Simulation summary

Formula; Symmetry; Functional; Remark; Result; lab value
CoFe₂Pd; P-6m2; DFT (PBE); doubtful; density of states within about 0.2 eV of the Fermi level 1.250 states/eV per atom; -
GeF2; P212121; HSE06@PBE; -; theoretical band gap 5.0 eV; -
ordered Ge₀.₂₅Si₀.₇₅O₂; P312; rigid-ion Morse (force field); -; energy relative to the P3 order -0.892 meV/atom; -
ordered GaAl₀.₅In₀.₅O₃; R3; MACE-MPA-0 (machine-learned potential); -; "shear modulus (Hill average) 83.64 GPa; Young's modulus (Hill average) 217.8 GPa; elastic constant C11 335.5 GPa; elastic constant C12 155.0 GPa; elastic constant C13 103.8 GPa; elastic constant C33 275.9 GPa"; -
ruthenium; Fm-3m; GFN1-xTB (tight binding); -; "longitudinal speed of sound in a polycrystal 5.898 km/s; transverse speed of sound in a polycrystal 3.552 km/s; elastic Debye temperature 484.7 K"; "Ru (P63/mmc): longitudinal speed of sound 6530 m/s, Debye temperature 555 K (compiled low-temperature limit); Ru (hcp, P63/mmc): transverse speed of sound 3740 m/s"
copper indium sulfide; C2/m; DFT (PBE); -; formation energy -0.3 eV per atom; CuInS2 (I-42d): formation enthalpy -222 kJ/mol (give or take 0.034, from 902 to 1,110 K, by Knudsen-cell mass spectrometry)
Y10NiCd3; P63/mmc; DFT (PBE); -; largest spin moment on one atom 0.000 μB; -
LiBaH3; Pm-3m; LAK; -; "Poisson's ratio (Hill average) 0.128; longitudinal speed of sound in a polycrystal 5.018 km/s; transverse speed of sound in a polycrystal 3.279 km/s; elastic Debye temperature 451.1 K"; -